- AlCe2O6Ru (P4/mmm, #123), at 2.5 gigapascals: DFT (PBEsol) mean atomic volume 11.0 Å3/atom
- Br2Ca2CuO2, two-dimensional (2D) nanosheet, strained +1.6% along both in-plane axes: DFT (PBE) computed VBM–CBM gap 0.00 eV
- Al2AsSb (P-4m2): DFT (PBEsol) bulk elastic modulus 62 GPa
- zinc silicon nitride (R3m, #160): r²SCAN+D3(BJ) conduction-band effective mass 0.25 m_e
- MgO4Sc2 (Fd-3m, #227): DFT (PBEsol) density 3.572 g/cc, ⟨dNN⟩ 2.047 angstrom, lattice parameter a 8.719 angstrom, avg. NN distance at the Sc site (6 neighbors) 2.103 angstrom
- rock-salt NaF (Fm-3m): PBE0@PBE computed smallest direct gap 8.945 eV; vs experiment: band gap = 11.5 eV (approximate value)
- C3Ge3Si5Sn (P3m1, #156): SevenNet-0 (machine-learned potential) (remark: doubtful: it relaxed to a cell whose proportions differ from the given one's by over 8%) E_f 0.29 eV atom⁻¹
- Al2IrRh (P4/mmm, #123): PET-OMat-S (machine-learned potential) elastic stiffness c44 115.8 GPa, Poisson's ratio (Voigt–Reuss–Hill average) 0.299, longitudinal wave speed cL in a polycrystal 5.633 km s⁻¹, S-wave velocity of the polycrystalline material 3.018 km s⁻¹, Debye temperature from elastic wave velocities 420.4 K
- ZrSiO4 (I41/amd), -4.5% uniaxial strain along [110]: DFT (PBE) lattice parameter a 6.619 angstrom, lattice parameter c 6.068 angstrom, density 4.591 g/cc, ⟨dNN⟩ 1.720 angstrom, minimum first-shell coordination distance d_min of O 1.637 angstrom, first-shell O bond distance (max.) 1.637 angstrom; vs experiment: unstrained ZrSiO4 (zircon, I41/amd): a = 6.604, c = 5.979 Å (298 K, X-ray diffraction), density = 4.68 g/cm³ (298 K, approximate)
- cristobalite-type BPO4 (I-4): WC E_f -2.34 eV atom⁻¹
- VPtSe2Te2 (P3m1), on the lattice of TaPtSe2Te2: DFT-LDA magnetic moment 0.20 μB per atom
- Cd2O7Re2 (Fd-3m, #227): r2SCAN meta-GGA magnetic moment 0.36 μB per atom
- ZnGeH6 (Imma): PET-OMat-S (machine-learned potential) mean atomic volume 12.8 Å3/atom
- Bi3Ni2Sb (P2_1, #4): DFT (PBE) lattice parameter a 6.509 angstrom, lattice parameter b 6.506 angstrom, lattice parameter c 6.510 angstrom, β (conventional cell) 91.00 °
- Ag3Ca3P2Sb (P-6, #174): r²SCAN+D3(BJ) E_f -0.83 eV atom⁻¹
- BiGa2InO6 (P-3m1, #164): DFT (PBEsol) direction-averaged hole mass mh (harmonic mean) 2.007 m_e
- Al2InN3 (Cmc21), +3% biaxial strain in the (001) plane: DFT (PBE) lowest zone-center optical phonon frequency (negative if imaginary) 125.8 1/cm
- ordered K0.5Li0.5NbO3 (C2, #5), +2.4% biaxial strain in (001), no Poisson relaxation: rSCAN (remark: doubtful) conduction-band effective mass 2.59 m_e
- KLaO6Zr2 (Pmm2, #25): vdW-DF-cx computed smallest direct gap 3.426 eV
- Fe2AsSb (Amm2): PET-OMat-S (machine-learned potential) shear modulus (VRH average) 52.34 GPa, VRH Young's modulus 134.1 GPa
- Ag2AuIrLu4 (R-3m, #166), under uniaxial strain of -3.6% in the [0001] direction: DFT (PBEsol) average strain perpendicular to the loading direction 1.121 %
- SnGe3Si2N8 (Pm), -1% uniaxial strain along [100]: DFT (PBEsol) first-shell Si bond distance (max.) 1.806 angstrom, average strain perpendicular to the loading direction 0.237 %
- CrSb2 (Pnnm): DFT (PBEsol) (remark: not the ground state) electronic density of states near the Fermi level (within about 0.2 eV) 0.551 states/eV per atom, spin polarization ratio near the Fermi energy -93.36 %, largest local magnetic moment (spin contribution) 2.007 Bohr magnetons; vs experiment: ordered moment = 1.9 μB (orthorhombic marcasite, for Cr, neutron diffraction)
- ordered GaTe0.5S0.5 (R-3m, #166): MACE-MPA-0 (machine-learned potential) lowest zone-center optical phonon frequency (negative if imaginary) -50.42 1/cm